[GGA-PBE] Zn3Ni4La2Ge3 (P6/mmm), +2.4% biaxial strain in the (0001) plane, other dimensions held: density of states within about 0.4 eV of the Fermi energy = 0.575 states/eV per atom
[GW (G0W0 from LDA)] alpha-CsCl, -1.5% biaxial strain in the (001) plane: computed lowest direct bandgap = 7.818 eV; vs expt.: unstrained CsCl (Pm-3m): band gap = 8.3 eV
[PBE+U] Al2SmEu (Pbcm) (remark: 4f levels left out): computed band gap on the k-point mesh, which may exceed the true gap (0 if below 0.1 eV) = 0.00 eV
[LAK] Ti6CN5 (P2/m), -3% uniaxial strain along [010]: density of states within about 0.4 eV of the Fermi energy = 0.368 states/eV per atom
[GGA-PBEsol] AgRu3Si2 (P6/mmm): theoretical density = 8.429 g/cc, mean nearest-neighbor separation = 2.525 Å, a-axis lattice constant = 5.365 Å, unit-cell parameter c = 3.693 Å, mean distance d_avg of the 20 nearest atoms from the Ag site = 3.252 Å
[LAK] TiZr2GeO8 (Cm), at 5 GPa: computed band gap = 3.85 eV
[GFN1-xTB (tight binding)] ordered Sn0.125Si0.875 (P-43m), +1.5% uniaxial strain along [110], other dimensions held: lowest optical phonon frequency at Γ (imaginary shown as negative) = 73.39 cm^-1
[GGA-PBEsol] In2Mn6CN (P4/mmm): density of states within about 0.2 eV of the Fermi energy = 0.809 states/eV per atom, spin polarization around the Fermi energy = -27.50 %, maximum site-projected spin moment = 1.237 Bohr magnetons
[GGA-PBEsol] CoNaCs2F6 (R-3m), -0.5% biaxial strain in the (0001) plane: cell volume per atom = 16.7 A^3/atom
[r²SCAN] RuCoAl2 (P4/mmm), +4.5% shear strain between [110] and [001]: lowest optical phonon frequency at Γ (imaginary shown as negative) = 185.7 cm^-1
[rev-vdW-DF2] PtSnVSe6 (P3m1), +1.5% uniaxial strain along [11-20]: a-axis lattice constant = 3.718 Å, unit-cell parameter c = 16.83 Å, theoretical density = 6.845 g/cc, mean nearest-neighbor separation = 2.593 Å, minimum first-shell distance around V = 2.551 Å, largest V–ligand distance in the first coordination shell = 2.585 Å
[MACE-MPA-0 (machine-learned potential)] PbTiSr2O6 (P4/mmm): bulk elastic modulus = 136 GPa
[PBE+D3(BJ)] Mg10AlBi (C2): formation energy = -0.01 eV per atom
[GGA-PBE] AuCl, 2D sheet, -0.5% biaxial strain in its plane: ionisation energy = 5.81 eV
[MACE-MPA-0 (machine-learned potential)] ordered Ga0.75Al0.25P (P3m1), +2% uniaxial strain along [0001], other dimensions held: ΔE vs. the undeformed cell = 4.743 meV per atom, σ_uniaxial (tensile > 0) = 3.555 GPa
[GGA-PBE] ZnCo (P6/mmm), spins alternating (0001) planes: computed band gap = 0.00 eV
[GGA-PBEsol] HfSiO4 (P-6m2), -3% biaxial strain in the (0001) plane: a-axis lattice constant = 5.636 Å, unit-cell parameter c = 9.756 Å, theoretical density = 3.348 g/cc, mean nearest-neighbor separation = 1.688 Å, minimum first-shell distance around Hf = 1.902 Å, largest Hf–ligand distance in the first coordination shell = 1.944 Å; vs expt.: unstrained HfSiO4 (hafnon (zircon type), I41/amd): density = 6.97 g/cm³
[PBEsol+D3(BJ)] ordered Mg0.5Hg1.5GeSe4 (C2), -0.8% biaxial strain in the (001) plane: average electron effective mass = 0.05 m0
[vdW-DF2] CoAuSb4 (C2/m), on the lattice of CoAuBi4: density of states within about 0.2 eV of the Fermi energy = 0.779 states/eV per atom
[MACE-MPA-0 (machine-learned potential)] ordered Zr0.5Ti0.5N (P-6m2): formation energy = -1.65 eV per atom
[GGA-PBEsol] Pt5W2Ta3 (P4/mmm), -1.5% biaxial strain in the (001) plane: density of states within about 0.2 eV of the Fermi energy = 0.684 states/eV per atom, ΔE vs. the undeformed cell = 11.44 meV per atom, avg. in-plane stress (+ = tension) = -7.452 GPa
[mBJ] ScSbO4 (Cmmm), +3.6% shear strain between [001] and [010]: computed band gap = 2.96 eV
[optB88-vdW] SbTeI (P2_1/c): average electron effective mass = 0.19 m0
[SevenNet-0 (machine-learned potential)] ordered Hf0.5Zr0.25Ti0.25O2 (Pmm2): cell volume per atom = 11.1 A^3/atom